Calculated properties

With DFT-PBEsol, we obtain for rhombohedral PdMg (space group No. 166) a lattice parameter a of 4.447 angstrom, a unit cell dimension c of 5.439 angstrom, a crystal density of 6.993 g/cm3, a mean nearest-neighbor separation of 2.719 angstrom and a mean bond length at the Mg site for 8-fold coordination of 2.722 angstrom.

Calculations on wurtzite gallium(III) nitride (space group No. 186) (+3% biaxial strain parallel to (11-20)) with DFT (r2SCAN) yield a lattice parameter a of 3.243 angstrom, a unit cell dimension c of 5.339 angstrom, a crystal density of 5.856 g/cm3, a mean nearest-neighbor separation of 1.963 angstrom, a shortest bond length from Ga to its first coordination sphere of 1.963 angstrom and a distance from Ga to its farthest first-shell neighbor of 1.997 angstrom. When unstrained GaN (P63mc) is measured, the density is 6.1 g/cm³ (298 K). When unstrained GaN (wurtzite, P63mc) is measured, a = 3.19, c = 5.189 Å (298 K).

With DFT (r2SCAN), we obtain for tetragonal Mg4CuGa (space group No. 97) (remark: doubtful: the k-mesh, or the interpolation on it, may be too coarse) a lattice parameter a of 6.581 angstrom and a unit cell dimension c of 5.241 angstrom.

With DFT (r2SCAN), we obtain for tetragonal Ba2TaSnO6 (space group No. 123) (under an applied pressure of 4 GPa) a lattice parameter a of 4.122 angstrom, a unit cell dimension c of 8.282 angstrom, a crystal density of 7.911 g/cm3, a mean nearest-neighbor separation of 2.199 angstrom, a shortest bond length from O to its first coordination sphere of 1.955 angstrom and a distance from O to its farthest first-shell neighbor of 2.061 angstrom.

Calculations on CdSb-type zinc monoarsenide (uniaxial strain ∥ [010]: -0.8%) with DFT (r2SCAN) yield a lattice parameter a of 5.692 angstrom, a unit-cell edge length b of 7.183 angstrom, a unit cell dimension c of 7.571 angstrom, a crystal density of 6.021 g/cm3, a mean nearest-neighbor separation of 2.442 angstrom and a shortest bond length from As to its first coordination sphere of 2.425 angstrom. As measured, ZnAs (Pbca) has a = 5.673, b = 7.275, c = 7.557 Å (300 K, diffraction, on the paper's own axes).

Calculations on cubic MnCo3Se4 (space group No. 215) with DFT (r2SCAN) (remark: doubtful) yield a lattice parameter a of 5.619 angstrom, a crystal density of 5.127 g/cm3, a mean nearest-neighbor separation of 2.436 angstrom and a mean bond length at the Co site for 4-fold coordination of 2.435 angstrom.

With DFT (r2SCAN), we obtain for orthorhombic ruthenium diboride (-0.5% biaxial strain parallel to (100)) a lattice parameter a of 2.879 angstrom, a unit-cell edge length b of 4.619 angstrom, a unit cell dimension c of 4.018 angstrom, a crystal density of 7.626 g/cm3, a mean nearest-neighbor separation of 1.929 angstrom and a shortest bond length from B to its first coordination sphere of 1.818 angstrom. In experiments on RuB2 (Pmmn), a = 2.865, b = 4.645, c = 4.045 Å (diffraction, on the paper's own axes). In experiments on unstrained RuB2 (Pmmn), the density is 7.567 g/cm³ (X-ray).

Calculations on monoclinic N2S3O (space group No. 9) (under an applied pressure of 2 GPa) with r2SCAN+D3(BJ) yield a lattice parameter a of 7.307 angstrom, a unit-cell edge length b of 8.711 angstrom, a unit cell dimension c of 6.912 angstrom, a crystal density of 2.376 g/cm3, a mean nearest-neighbor separation of 1.548 angstrom and a shortest bond length from N to its first coordination sphere of 1.559 angstrom. Experiment gives N2S3O (Cc) a = 7.617, b = 9.23, c = 7.05 Å (93 K, X-ray diffraction, on the paper's own axes).